Computed values

Crystal & Space group & Case & Method & Remark & Result & experimental value \\
\hline
calcium gold antimonide (Ca$_{6}$Au$_{5}$Sb) & No. 71 & - & DFT-r2SCAN & - & η$_{Q}$(Sb) 0.16 & - \\
yttrium iridium sulfide (Y$_{5}$IrS$_{4}$) & No. 139 & 193Ir Mössbauer parameters & DFT-r2SCAN & - & quadrupole splitting ΔE$_{Q}$ of Ir 2.08 mm/s; zz component of the Ir electric-field-gradient tensor in its principal axis system 13.5 ×10²¹ V/m²; η$_{Q}$(Ir) 0.00 & - \\
CdZn4S5 & P3m1 & holes & r2SCAN + SOC & - & 300 K Seebeck coefficient when doped to 1e+18 carriers per cubic centimeter 512 uV/K; 300 K Seebeck coefficient when doped to 1e+19 carriers per cubic centimeter 318 uV/K; 300 K Seebeck coefficient when doped to 1e+20 carriers per cubic centimeter 136 uV/K; 300 K Seebeck coefficient when doped to 1e+21 carriers per cubic centimeter 34 uV/K & - \\
double perovskite WCa$_{3}$O$_{6}$ & - & Nb incorporated on the W sublattice, under the most favorable growth conditions for the defect & r2SCAN with HSE06 band edges & further charges may be stable & defect formation energy ΔH$_{D}$,q (q = 0, E$_{F}$ = E$_{V}$) 1.53 eV; defect formation energy ΔH$_{D}$,q (q = -1, E$_{F}$ = E$_{V}$) 2.58 eV & - \\
α-quartz SiO2 & P3221 & Al on Si's site next to Al on Si's site & DFT-HSE06 & the host may rearrange around Al_Si–Al_Si(+1); shallow levels aren't counted & highest charge state in which the defect is stable 1 e & - \\
IrCl6F2 & P2_1/c & recoil-free γ-ray resonance absorption by iridium-193 & r2SCAN+rVV10 & - & quadrupole splitting ΔE$_{Q}$ of Ir -3.97 mm/s; zz component of the Ir electric-field-gradient tensor in its principal axis system -24.2 ×10²¹ V/m²; η$_{Q}$(Ir) 0.62 & - \\
calcium indium phosphide (CaIn$_{2}$P$_{2}$) & No. 194 & - & HSE06 + SOC & - & undoped conductivity σ along lattice vector a divided by scattering time τ at 600 K 6e-05 ×10¹⁸ per Ω m s; undoped conductivity σ along lattice vector a divided by scattering time τ at 900 K 0.0045 ×10¹⁸ per Ω m s; σ$_{c}$/τ (undoped, 600 K) 0.00019 ×10¹⁸ per Ω m s; σ$_{c}$/τ (undoped, 900 K) 0.013 ×10¹⁸ per Ω m s & - \\
silver mercury gallium selenide (AgHg$_{2}$GaSe$_{4}$) & No. 121 & - & r2SCAN+rVV10 & - & zz component of the Hg electric-field-gradient tensor in its principal axis system -1.62 ×10²¹ V/m²; η$_{Q}$(Hg) 0.00; abs(C$_{Q}$) for Hg 15.1 MHz; position of the highest-frequency peak in the mercury NQR spectrum 7.57 MHz & - \\
monoclinic Ti$_{3}$Bi$_{4}$O$_{12}$ & - & Nb incorporated on the Ti sublattice, 2a site (0.83, 0.25, 0.49), most favorable growth conditions for the defect & r2SCAN with HSE06 band edges & further charges may be stable & midgap formation energy -0.34 eV & - \\
AgYTe$_{2}$O$_{8}$ & No. 82 & - & DFT-r2SCAN & - & square root of the per-axis mean-square displacement (MSD) of Ag at 298 K 0.099 Å; square root of the per-axis mean-square displacement (MSD) of Y at 298 K 0.080 Å; square root of the per-axis mean-square displacement (MSD) of Te at 298 K 0.081 Å; square root of the per-axis mean-square displacement (MSD) of O at 298 K 0.102 Å & - \\
zirconium titanium gold nitride (ZrTiAuN) & No. 63 & - & DFT-r2SCAN & - & zz component of the Au electric-field-gradient tensor in its principal axis system 29.2 ×10²¹ V/m²; η$_{Q}$(Au) 0.26; abs(C$_{Q}$) for Au 386 MHz; position of the highest-frequency peak in the gold NQR spectrum 195 MHz & - \\
silver mercury aluminum selenide (AgHg$_{2}$AlSe$_{4}$) & No. 121 & missing Se atom & DFT-HSE06 & further charges may be stable & (0/2+) charge transition level above the VBM 0.70 eV; (0/2+) charge transition level below the CBM 0.29 eV & - \\
hafnium iron gallium boride (Hf$_{2}$Fe$_{5}$GaB$_{2}$) & No. 55 & - & r2SCAN + SOC & - & orbital contribution to the Ga magnetic moment with spins oriented along the c axis -0.004 μB; hafnium orbital moment m$_{orb}$ for S ∥ a -0.010 μB; gallium orbital moment m$_{orb}$ for S ∥ a -0.003 μB & - \\
KV(HPO3)2 & Cmc21 & - & r2SCAN+U & - & square root of the per-axis mean-square displacement (MSD) of K at 298 K 0.139 Å; square root of the per-axis mean-square displacement (MSD) of V at 298 K 0.083 Å; square root of the per-axis mean-square displacement (MSD) of H at 298 K 0.160 Å; square root of the per-axis mean-square displacement (MSD) of P at 298 K 0.081 Å; square root of the per-axis mean-square displacement (MSD) of O at 298 K 0.120 Å & - \\
Zr4Co3Ge & Pm & - & DFT-r2SCAN & - & paramagnetic Curie temperature θ$_{p}$ -364 K & - \\
europium cobalt phosphide (EuCo$_{2}$P$_{2}$) & No. 139 & - & r2SCAN+U & - & paramagnetic Curie temperature θ$_{p}$ 56 K & Curie-Weiss temperature = 21.4 K (for Eu, a mean over directions, by magnetic susceptibility, on a single crystal) \\
La5CoAu2 & Pbam & 197Au Mössbauer spectrum & DFT-r2SCAN & - & quadrupole splitting ΔE$_{Q}$ of Au 3.05 mm/s; zz component of the Au electric-field-gradient tensor in its principal axis system 27.2 ×10²¹ V/m²; η$_{Q}$(Au) 0.60 & - \\
intermetallic FeAu$_{5}$ & No. 189 & - & r2SCAN + SOC & - & orbital contribution to the Fe magnetic moment with spins oriented along the c axis 0.069 μB; iron orbital moment m$_{orb}$ for S ∥ a 0.004 μB & - \\
intermetallic ScTiZnGa & No. 216 & - & r2SCAN + SOC & - & magnetic anisotropy constant K -0.028 MJ/m³; magnetocrystalline anisotropy (MCA) -0.012 meV per magnetic atom & - \\
jeppeite (Ti$_{6}$K$_{2}$O$_{13}$) & - & single point on the r2SCAN geometry & G0W0@r2SCAN & - & calculated smallest direct band-gap energy E$_{g}$,dir 4.62 eV & band gap = 3.5 eV (powder) \\
intermetallic RhPtSn & No. 194 & - & DFT-r2SCAN & - & zz component of the Pt electric-field-gradient tensor in its principal axis system -11.7 ×10²¹ V/m²; η$_{Q}$(Pt) 0.00 & - \\
amorphous HfO2 & - & Rh on Hf's site, mean over sites & DFT-r2SCAN & the same calculation in HSE06 failed its lab check; a learned potential made the glass & (1-/0) charge transition level above the VBM 1.35 eV; (2-/1-) charge transition level above the VBM 2.53 eV; (3-/2-) charge transition level above the VBM 3.14 eV; (3-/1-) charge transition level above the VBM 2.84 eV & - \\
strontium copper gold arsenide (Sr$_{2}$Cu$_{4}$AuAs$_{3}$) & No. 115 & - & DFT-r2SCAN & - & abs(C$_{Q}$) for Au 305 MHz; position of the highest-frequency peak in the gold NQR spectrum 153 MHz & - \\
Pb$_{2}$VO$_{8}$Se$_{2}$Cl & No. 4 & single point on the r2SCAN geometry & G0W0@PBE & - & calculated smallest direct band-gap energy E$_{g}$,dir 3.16 eV & - \\
intermetallic RhAu$_{2}$Ga$_{8}$ & No. 12 & 197Au Mössbauer parameters & DFT-r2SCAN & - & quadrupole splitting ΔE$_{Q}$ of Au 0.78 mm/s; zz component of the Au electric-field-gradient tensor in its principal axis system 7.34 ×10²¹ V/m²; η$_{Q}$(Au) 0.07 & - \\
berlinite (AlPO4) & P3121 & - & DFT-r2SCAN & - & root-mean-square displacement of aluminum along the c axis at 298 K 0.081 Å; rms vibrational amplitude of aluminum in a direction perpendicular to c at 298 K 0.083 Å; root-mean-square displacement of phosphorus along the c axis at 298 K 0.080 Å; rms vibrational amplitude of phosphorus in a direction perpendicular to c at 298 K 0.082 Å; root-mean-square displacement of oxygen along the c axis at 298 K 0.111 Å; rms vibrational amplitude of oxygen in a direction perpendicular to c at 298 K 0.113 Å & - \\
barium titanium oxide (BaTi$_{2}$O$_{5}$) & No. 62 & Fe incorporated on the Ti sublattice, Wyckoff position 4c at (0.27, 0.25, 0.9) & r2SCAN with HSE06 band edges & - & no-phonon line energy for hole trapping by the defect in charge state -1 2.32 eV; relaxation energy for hole capture in charge state -1 1.10 eV; average phonon energy for hole capture in charge state -1 57 meV; lower-bound estimate of the Huang–Rhys parameter S for hole trapping in charge state -1 19.3; classical energy barrier for hole capture by multiphonon emission at charge -1 0.34 eV; emission peak energy for radiative hole capture in charge state -1 1.22 eV & - \\
Y2FeNiC & P4/mmm & - & r2SCAN + SOC & - & magnetic anisotropy constant K 0.11 MJ/m³; magnetocrystalline anisotropy (MCA) 0.058 meV per magnetic atom & - \\
LaIrPtAl5 & Imm2 & 193Ir Mössbauer spectrum & DFT-r2SCAN & - & quadrupole splitting ΔE$_{Q}$ of Ir -0.16 mm/s; zz component of the Ir electric-field-gradient tensor in its principal axis system -0.96 ×10²¹ V/m²; η$_{Q}$(Ir) 0.68 & - \\
magnesium tantalum nitride (Mg$_{2}$TaN$_{3}$) & No. 12 & W incorporated on the Ta sublattice & r2SCAN with HSE06 band edges & further charges may be stable & (0/1+) charge transition level below the CBM 0.25 eV & - \\
cubic PbTe(111)/β-Zr$_{2}$N$_{2}$S(0001) heterojunction & - & - & r2SCAN+rVV10 with HSE06 band edges & this method missed its lab check & E$_{c}$(PbTe) - E$_{c}$(Zr$_{2}$N$_{2}$S) -0.03 eV & - \\
intermetallic Fe$_{2}$PdAu & No. 123 & - & DFT-r2SCAN & - & zz component of the Au electric-field-gradient tensor in its principal axis system 3.21 ×10²¹ V/m²; η$_{Q}$(Au) 0.00; abs(C$_{Q}$) for Au 42.5 MHz; position of the highest-frequency peak in the gold NQR spectrum 21.3 MHz & - \\